At the HSE06 level, Ti2TaAl3 (Cmmm, No. 65) shows a θ_D from elastic constants of 493.6 K.

At the PBEsol level, HfMoSn2S8 (C2/m) shows a θ_D from elastic constants of 259.7 K.

At the PBEsol level, Sn3PbS3Se (Cm) shows a θ_D from elastic constants of 254.7 K.

At the PBEsol level, TiPdS2 (P-6m2, No. 187) shows a θ_D from elastic constants of 338.1 K.

According to PBEsol, BaSrS2O8 (R-3, No. 148) has a θ_D from elastic constants of 321.1 K.

According to PBEsol, Sc3In3YN7 (R3m, No. 160) has a θ_D from elastic constants of 584.6 K.

According to HSE06, LaAgGa2 (R-3m, No. 166) has a θ_D from elastic constants of 269.3 K.

According to PBEsol, NbWMo4 (Cmm2, No. 35) has a θ_D from elastic constants of 423.9 K.

According to PBEsol, InGa2Al2Sb5 (I-4m2, No. 119) has a θ_D from elastic constants of 249.0 K.

According to PBEsol, PbPtO4 (P2/m, No. 10) has a θ_D from elastic constants of 345.6 K.

At the PBEsol level, Ti2CSi (Pmn21, No. 31) shows a θ_D from elastic constants of 680.1 K.

At the PBEsol level, ordered Ge2.5Sn0.5N4 (R-3m, No. 166) shows a θ_D from elastic constants of 712.7 K.

At the PBEsol level, K3In2Cl5 (I4/mmm) shows a θ_D from elastic constants of 182.2 K.

At the PBEsol level, TiNb5 (C2/m, No. 12) shows a θ_D from elastic constants of 250.9 K.

According to PET-OMAD-S (machine-learned potential), CaRuO3 (Cmcm) has a θ_D from elastic constants of 556.6 K. Experimentally, CaRuO3 (Cmcm) has a Debye temperature of 607 K (polycrystal, calorimetric, low-temperature heat capacity).

According to PBEsol, CaLaZnSbO6 (Cm, No. 8) has a θ_D from elastic constants of 406.9 K.